How well do first-principles methods describe ZnSiO3 ilmenite?

Bulk modulus. Calculations give 199.2 GPa with rigid-ion Morse (force field), 181 GPa with PBE, 208.7 GPa with WC, 181.4 GPa with PET-OMat-S (machine-learned potential), 180.3 GPa with SevenNet-0 (machine-learned potential), 215 GPa with r2SCAN, 200.9 GPa with PET-OMAD-S (machine-learned potential), 198 GPa with AFQMC on the volume (with the RPA's size correction), 212.3 GPa with PET-MAD-S 1.6 (machine-learned potential), 210 GPa with HSE06, 206.3 GPa with PBEsol and 170.7 GPa with MACE-MPA-0 (machine-learned potential). Measurements give 216 GPa (powder, static compression to 12 GPa).

Lattice constant a. Calculations give 4.765 Å with PBEsol, 4.748 Å with r2SCAN, 4.744 Å with HSE06 and 4.806 Å with PBE. In the lab it is 4.746 Å (ilmenite).

Lattice constant c. Calculations give 13.81 Å with HSE06, 13.77 Å with PBEsol, 13.77 Å with r2SCAN and 14.01 Å with PBE. Experiment gives 13.757 Å (ilmenite).

Density. Calculations give 5.36 g/cm³ with HSE06+D3, 5.24 g/cm³ with r2SCAN, 5.2 g/cm³ with PBEsol, 5.29 g/cm³ with r2SCANh, 5.236 g/cm³ with HSE06, 5.028 g/cm³ with PBE and 5.28 g/cm³ with r2SCAN+rVV10. Measurements give 5.253 g/cm³ (ilmenite, X-ray density, powder X-ray diffraction).